Calculated properties

At the HSE06 hybrid DFT level, AlRu in No. 166 shows a calculated band gap of 0.00 eV. As measured, AlRu (Pm-3m) has a band gap of 0 eV (metallic, no gap). At the AM05 level, FKN2Rb in No. 12 shows a calculated band gap of 0.00 eV.